Calculated properties

compound & symmetry & case & functional & remark & result & observed \\
\hline
Hf4ZrS9Te & P3m1, no. 156 & - & rVV10 & - & lowest zone-centre optic mode frequency (negative when imaginary) 12.80 cm⁻¹ & - \\
Sr2ScNbO6 & C2/m, no. 12 & - & HSE & - & calculated energy gap 4.51 eV & - \\
Al3P2As & Imm2 & at 1 GPa & r²SCAN & - & atomic volume 21.0 Å³ per atom & - \\
B6Ge & R-3m, no. 166 & - & HISS & - & bulk modulus B 178 GPa & - \\
Ga3AsSb2 & P3m1 & - & DFT-LDA & - & calculated energy gap 0.00 eV & - \\
AuZrAsO5 & C2/c, no. 15 & - & r2SCAN+rVV10 & doubtful & mh* (harmonic average over directions) 2.257 m₀ & - \\
Rb2NaInI4 & P2/m, no. 10 & -0.75% biaxial strain in the (100) plane & TASK & - & calculated minimum direct energy gap 4.515 eV & - \\
Cd3HgSTe3 & Pm, no. 6 & at 1.5 GPa & GGA-PBEsol & - & lowest zone-centre optic mode frequency (negative when imaginary) 14.20 cm⁻¹ & - \\
ScMoN3 & Pmc21, no. 26 & - & PET-OMat-S+D3(BJ) (machine-learned potential) & - & bulk modulus B 166 GPa & - \\
Ti2VSi2 & P4/mbm & - & optB86b-vdW & - & N(E) within ~0.2 eV of EF 0.556 states/eV per atom & - \\
BaPdSnSi2 & I4mm, no. 107 & on the lattice of BaPdGeSi2 & rev-vdW-DF2 & - & N(E) within ~0.2 eV of EF 0.333 states/eV per atom & - \\
Hf2Ru3Sn & P-3m1, no. 164 & - & HISS+SOC & - & calculated energy gap 1.37 eV & - \\
Ba4Ge3O10 & I4/mmm, no. 139 & +0.75% uniaxial strain along [110] & PET-MAD-S 1.6+D3(BJ) (machine-learned potential) & without LO-TO splitting & highest-frequency Γ mode without LO–TO splitting 621 cm⁻¹ & - \\
B20 RuSi & - & -0.5% uniaxial strain along [110] & HSE & - & calculated minimum direct energy gap 0.872 eV; strain energy Es 0.347 meV atom⁻¹; σ_uniaxial (tensile > 0) -1.738 GPa & unstrained RuSi (P213): band gap = 0.26 eV (electrical transport) \\
ZrNiSi & P-62m, no. 189 & - & HSE & doubtful: it includes the strain energy of another functional's geometry & formation energy per atom -0.89 eV/atom & - \\
TlSbTe2 & R3m, no. 160 & - & DFT-LDA & without LO-TO splitting & highest-frequency Γ mode without LO–TO splitting 146 cm⁻¹ & - \\